DFT results

1. zinc-blende GaN [F-43m], (110) surface, 9.5 Å film: PBEsol+D3 electron affinity χ 4.19 eV; vs observed: GaN (wurtzite, P63mc): electron affinity 4.2 eV
2. Ga₂AlInS₆(0 1 0) surface [Cm, #8], 3.7 Å thick: HSE06@PBE electron affinity χ 3.92 eV
3. LaSi$_{2}$NbO$_{8}$(100) surface [I$\bar{4}$m2, No. 119], 3.4 Å thick layer: PBE electron affinity χ 5.28 eV
4. rock-salt YbS [Fm-3m], (001) surface, 8.5 Å film: SCAN (remark: 4f levels left out) electron affinity χ 2.64 eV
5. BiSbSe$_{2}$Te, 2D slab: PBEsol electron affinity χ 4.74 eV
6. indium phosphide (InP), (110)-cut slab, around 8 Å in thickness: PBE electron affinity χ 4.03 eV
7. indium arsenide (InAs), (110)-cut slab, thickness ~9 Å, P replacing the outermost As atoms: PBE electron affinity χ 4.19 eV
8. wurtzite AlAs [P63mc], (10-10) surface, 3.5 Å film: PBE+D3(BJ)+SOC electron affinity χ 3.13 eV; vs observed: AlAs (F-43m): electron affinity 3.5 eV (approximate value)
9. SiSeS, 2D slab: PBE electron affinity χ 3.22 eV
10. Sn2GeSeTe2 [P3m1], (11-20) surface, 4.3 Å film: PBE electron affinity χ 3.83 eV
11. SiCO4, (010) film, about 8 Å thick (on the ordered crystal's own axes), with Te for the outermost O: HSE06 electron affinity χ 3.35 eV
12. hafnium trisulfide (HfS$_{3}$) [P2$_{1}$/m, No. 11], 2D slab, 1-layer: LDA electron affinity χ 5.17 eV
13. molybdenum disulphide (MoS$_{2}$), 2D slab: HSE06 electron affinity χ 4.16 eV
14. InGaPAs(11$\bar{2}$0) surface [R3m, No. 160], 6.2 Å thick layer: r2SCAN+D3(BJ) electron affinity χ 4.61 eV
15. Mg$_{2}$ClBr$_{3}$ [P2/m, No. 10], 2D slab, 1-layer: HSE06@PBE electron affinity χ 2.01 eV
16. Sc$_{4}$AlN$_{5}$(010) surface [Immm, No. 71], 4.4 Å thick layer: LAK electron affinity χ 2.28 eV
17. Ge$_{2}$Sb$_{4}$S$_{3}$Te$_{5}$ [Pm, No. 6], 2D slab, 1-layer: rev-vdW-DF2 (remark: doubtful) electron affinity χ 5.35 eV
18. BaPbSn$_{2}$F$_{8}$ [C2/m, No. 12], 2D slab, 2L: HSE06@PBE electron affinity χ 1.68 eV
19. KLaTi$_{2}$O$_{6}$(100) surface [I$\bar{4}$2m, No. 121], 10.9 Å thick layer: r2SCAN electron affinity χ 3.61 eV
20. α-SnSe [Pnma], sheet, 3 layers: HSE06 electron affinity χ 3.44 eV; vs observed: SnSe (orthorhombic (GeS-type, Pnma)): electron affinity 4.03 eV ((100) face, photoemission plus optical absorption)
21. MgCd$_{3}$ZnTe$_{5}$(11$\bar{2}$0) surface [R3m, No. 160], 4.5 Å thick layer: PBEsol electron affinity χ 3.30 eV
22. SnPt$_{3}$S$_{2}$Se$_{6}$ [P2/m, No. 10], 2D slab, 2L: rev-vdW-DF2 electron affinity χ 4.81 eV
23. NbVO$_{5}$(010) surface [Cm, No. 8], 9.3 Å thick layer: RPBE electron affinity χ 4.66 eV
24. GaAl2P3 [Imm2], (010) surface, 17.4 Å film: PBE+D3(BJ) electron affinity χ 4.39 eV
25. 3C-aluminum nitride(110) surface, 4.7 Å thick layer: PBE0@PBE electron affinity χ 2.95 eV; vs observed: AlN (phase not stated): electron affinity 1.9 eV (clean surface, approximate)
26. potassium tetrafluorogallate (KGaF$_{4}$) [I$\bar{4}$m2, No. 119], (100) facet, 14.9 Å thick layer: PBEsol electron affinity χ 3.86 eV
27. indium(I) bromide (InBr) [Cmcm, No. 63], 2D slab, 3L: PBE0@PBE electron affinity χ 2.68 eV
28. Mg$_{2}$CdZnO$_{4}$(110) surface [P4mm, No. 99], 8.9 Å thick layer: PBE electron affinity χ 3.80 eV
29. GeSiO4 [Cc], (010) surface, 4.4 Å film: PBEsol electron affinity χ 4.29 eV
30. Al$_{2}$GaP$_{2}$As(010) surface [Imm2, No. 44], 7.9 Å thick layer: PBE electron affinity χ 4.20 eV
31. TlVO3 [Pbcm], (010) surface, 21.9 Å film: r2SCAN electron affinity χ 4.20 eV
32. cuprite copper(I) oxide(111) surface, 7.3 Å thick layer: PBEsol electron affinity χ 4.26 eV; vs observed: Cu2O (cuprite, Pn-3m): electron affinity 3.2 eV